Calculated properties

Crystal & Space group & System & Method & Remark & Result & measured \\
\hline
ZrSiTe (zirconium silicon telluride) & P4/nmm, #129 & (100) plane strained biaxially by +1%, remaining dimensions unchanged & PBE+D3(BJ) & without LO-TO splitting & highest Γ-point phonon frequency 336 cm^-1 & - \\
AuPS4 & I-4, #82 & - & r²SCAN & - & formation enthalpy -0.10 eV/atom & - \\
cubic gallium(III) nitride & - & - & GFN1-xTB (tight binding) & - & average volume per atom 12.9 Å3/atom & GaN (P63mc): volume = 11.52 Å³/atom (diffraction) \\
VN (vanadium mononitride) & P63/mmc, #194 & 9 GPa & BLYP & - & average volume per atom 8.8 Å3/atom & VN (Fm-3m) at ambient pressure: volume = 8.79 Å³/atom (diffraction) \\